Computed values

When a neutral rhodium monovacancy (5-fold site) in CaRh2Ge2 in P4/nmm, No. 129 (30-atom supercell) is calculated with PBEsol, the DOS near EF (about ±0.4 eV) is 0.444 states/eV per atom.
We ran M06-SX on Ca3SiO in Imma, No. 74 and found that its computed band gap is 0.67 eV. In experiments on Ca3SiO (Imma), the band gap is 0.87 eV (powder, diffuse reflectance).
We ran MACE-MPA-0+D3(BJ) (machine-learned potential) on calcium at the rubidium position in Rb2CdSnCl6 in R-3, No. 148 (site fraction 1/8) and found that its substitutional energy is -1.24 eV.
When MgLaNi2Si2 in P-3m1 is calculated with PBEsol, the second-order elastic constant C33 is 180.8 GPa, the second-order elastic constant C44 is 60.73 GPa, the VRH Poisson's ratio is 0.262, the vL (polycrystal) is 5.864 km/s, the transverse acoustic velocity vT in polycrystalline form is 3.331 km/s and the elastic-constant Debye temperature TD is 432.4 K.
When the (010) surface of CdZn3Te4 in Cm (6.5 Å film) is calculated with r²SCAN, the surface formation energy is 0.31 J/m^2.
We ran PBEsol on CaLaInGa(1 1 0) surface in F-43m, No. 216 (8.0 Å thick layer) and found that its surface formation energy is 0.80 J/m^2.
We ran HSEsol on Ba3Sc2Bi4(1 1 0) surface in C2/m, No. 12 (13.8 Å thick layer) (remark: doubtful: the k-mesh, or the interpolation on it, may be too coarse) and found that its computed lowest direct band-gap energy E_dir is 0.933 eV.
We ran r²SCAN on AgIn5 in P4/mmm, No. 123 and found that its volume is 24.4 A^3/atom.
We ran PBEsol on LaSeCl(1 0 0) surface in Pnma, No. 62 (18.8 Å thick layer) and found that its electron affinity is 4.60 eV.
When the (010) surface of TlHClBr in Cm (10.0 Å film) is calculated with PET-OMAD-S (machine-learned potential), the surface formation energy is 0.07 J/m^2.
When HfTa4Si3(1 0 1) surface in I4/mcm, No. 140 (4.5 Å thick layer) is calculated with r2SCAN+SOC, the DOS near EF (about ±0.2 eV) is 0.579 states/eV per atom.
We ran HISS on phosphorus at the nitrogen position (4-fold site) in Ba5NbN4F2 in Amm2, No. 38 (site fraction 1/16) (remark: doubtful: the average over energy may be far from the value at the Fermi level itself, and can even change the other way) and found that its DOS near EF (about ±0.4 eV) is 0.136 states/eV per atom.
When V6RhPt in Pm-3, No. 200 is calculated with r²SCAN, the lattice parameter a is 4.765 Å.
We ran r²SCAN on Fe4CoGa in Cm, No. 8 and found that its D_calc is 8.178 g/cm³, its average distance from each atom to its closest neighbor is 2.445 Å, its lattice parameter a is 8.637 Å, its lattice parameter b is 4.049 Å, its unit-cell parameter c is 5.017 Å and its conventional-cell β is 125.4 deg.
We ran SevenNet-l3i5 (machine-learned potential) on In2BSb3 in I-4m2, No. 119 and found that its volume is 29.5 A^3/atom.
We ran r2SCAN+SOC on Pt5Se4 in P21/c (remark: doubtful: it includes the strain energy of another functional's geometry) and found that its formation enthalpy is -0.35 eV atom⁻¹. As measured, it has a formation enthalpy of -58 kcal/mol (298 K).